Calculated properties

crystal & symmetry & case & functional & remark & result & experiment \\
\hline
Zn2SnGeO6 & R3, rhombohedral & biaxial ε_∥ = +2%, (0001) plane & rigid-ion Morse (force field) & - & V/N 10 Å³/atom & - \\
HfZrS2Se2 & P-3m1, trigonal & - & PBE+D3(BJ) & - & V/N 23 Å³/atom & - \\
GeWO5 & Pm & at 12 GPa & PBE & - & N(E) within ~0.2 eV of E_F 0.124 states/eV per atom & - \\
Tl12NFBr8 & P4/m, tetragonal & - & SevenNet-l3i5 (machine-learned potential) & - & V/N 35 Å³/atom & - \\
ordered Al0.5In0.5Sb & P-4m2, tetragonal & +0.75% strain applied along the [001] axis & PET-OMAD-S (machine-learned potential) & - & V/N 32 Å³/atom & - \\
Ac2ZnSn & Fm-3m & +1% biaxial strain in the (001) plane & PBEsol & - & N(E) within ~0.2 eV of E_F 0.892 states/eV per atom; average Fermi velocity 3.638 10⁵ m/s; E_strained − E_unstrained 0.996 meV/atom; average of the two in-plane principal stresses (tension taken as positive) 0.497 GPa & - \\
Cu3Au-type Pt3Sn & - & - & PBE & - & N(E) within ~0.2 eV of E_F 0.298 states/eV per atom; average Fermi velocity 2.996 10⁵ m/s; ħω_p (directional average) 2.230 eV; product of resistivity and electron mean free path, averaged over directions 32.27 10⁻¹⁶ Ω m² & - \\
MgAl2O4 & Pnma & - & MACE-MPA-0 (machine-learned potential) & - & V/N 9 Å³/atom & MgAl2O4 (Fd-3m): volume 9.87 Å³/atom (diffraction) \\
FeCoPtNi & Pmm2 & +1.6% uniaxial strain along [010], other dimensions held & vdW-DF-C09 & - & N(E) within ~0.2 eV of E_F 1.035 states/eV per atom; average Fermi velocity 2.744 10⁵ m/s; spin polarization near E_F -62.02 %; maximum spin magnetic moment on a single atom 2.745 Bohr magnetons & - \\
PdNi3GeSi & Pmma & - & PBE & - & E_f -0.4 eV atom⁻¹ & - \\
Cd2Zn3SeTe4 & R3m, rhombohedral & at p = 2 GPa & Stillinger-Weber (force field) & - & V/N 28 Å³/atom & - \\
Li2TaNbO6 & R3 & -3% uniaxial strain along [0001] & PBEsol & - & V/N 10 Å³/atom & - \\
GeSi2O6 & C2, monoclinic & biaxial ε_∥ = +0.75%, (001) plane & PBE & - & maximum first-shell Si–neighbour separation r_max 1.637 Å; ε_zz (z normal to the (001) plane) -0.314 % & - \\
ordered Ge0.625Si0.375 & R3m, rhombohedral & - & B3PW91 & - & computed E_g^dir 1.709 eV & - \\
ordered CdS0.6Se0.4 & R3m, rhombohedral & - & PET-MAD-S 1.6 (machine-learned potential) & - & V/N 27 Å³/atom & - \\
CdHgNi4O8 & F-43m & - & CHGNet 0.3.0 (machine-learned potential) & - & V/N 12 Å³/atom & - \\
NbNiAl2 & I-4m2, tetragonal & (001) biaxial strain, ε_∥ = +3%, ε_⊥ = 0 & PBEsol & - & N(E) within ~0.2 eV of E_F 0.877 states/eV per atom; E_strained − E_unstrained 26.41 meV/atom; average of the two in-plane principal stresses (tension taken as positive) 9.137 GPa & - \\
TiSiC2 & P3m1 & - & PET-OMAD-S (machine-learned potential) & - & Voigt–Reuss–Hill shear modulus 79.88 GPa; Hill-averaged Young's modulus 208.9 GPa; C11 324.1 GPa; C12 108.0 GPa; C13 111.9 GPa; C33 317.6 GPa & - \\
MnZnTiO4 & Imma, orthorhombic & +1.5% strain along [001], no Poisson relaxation & rigid-ion Morse (force field) & - & E_strained − E_unstrained 1.663 meV/atom; tension-positive uniaxial stress 3.115 GPa & - \\
Ru2BSb & P21 & - & SevenNet-l3i5 (machine-learned potential) & without LO-TO splitting & highest-frequency Γ mode without LO–TO splitting 557 1/cm & - \\
trigonal Te & P3_121, trigonal & biaxial ε_∥ = +1%, (10-10) plane & PBEsol+D3 & - & E_strained − E_unstrained 1.312 meV/atom; average of the two in-plane principal stresses (tension taken as positive) 0.694 GPa & - \\
fcc Co & - & - & r²SCAN & - & V/N 11 Å³/atom & volume 11.13 Å³/atom (diffraction) \\
ScTaO4 & P2/c, monoclinic & keeping the YTaO4 lattice & PBE & - & mean nearest-neighbour (NN) spacing 2.005 Å; average of the 8 shortest interatomic distances from the Sc site 2.447 Å & - \\
CoPdSi2 & P21 & - & r²SCAN & - & V/N 12 Å³/atom & - \\
SrBi2TiO6 & R32 & - & LAK & - & computed E_g^dir 0.899 eV & - \\
KLaZr2O6 & Amm2 & - & HSE06@PBE & - & computed E_g^dir 5.605 eV & - \\
TiWCN & R3m, rhombohedral & - & PET-OMAD-S (machine-learned potential) & - & C44 203.7 GPa; polycrystalline Poisson's ratio ν (Hill average) 0.259; longitudinal wave velocity of the polycrystalline aggregate 6.895 km/s; transverse acoustic velocity v_T in polycrystalline form 3.932 km/s; elastic Debye temperature θ_D 606.5 K & - \\
Nb6AlSiC4 & P-6m2, hexagonal & - & PBE & - & N(E) within ~0.4 eV of E_F 0.389 states/eV per atom & - \\
MnFeP2O6 & - & two-dimensional (2D) nanosheet & optB86b-vdW & doubtful: the smearing may have much effect on the result & magnetization M 0.9 μB/atom & - \\
Bi3SbSeTe5 & Pm & -1.6% uniaxial strain along [100] & PBE+D3(BJ) & - & unit-cell parameter a 7.353 Å; unit-cell parameter b 4.329 Å; unit-cell parameter c 10.34 Å; crystallographic density D_x 7.591 g/cm^3; mean nearest-neighbour (NN) spacing 3.005 Å; shortest Te nearest-neighbour distance 2.978 Å & - \\
CsTiBr3 & P6_3/mmc, hexagonal & +1% strain applied along the [1-100] axis & PBE & - & unit-cell parameter a 8.033 Å; unit-cell parameter c 6.012 Å; crystallographic density D_x 4.184 g/cm^3; mean nearest-neighbour (NN) spacing 2.914 Å; shortest Cs nearest-neighbour distance 3.840 Å; maximum first-shell Cs–neighbour separation r_max 4.023 Å & unstrained CsTiBr3 (P63/mmc): a = 7.656, c = 6.357 Å (diffraction) \\
MoSSe & - & two-dimensional (2D) nanosheet, uniaxially strained in-plane by +2%, normal to a shortest lattice vector & r2SCAN+rVV10 & doubtful & IP 6.2 eV & - \\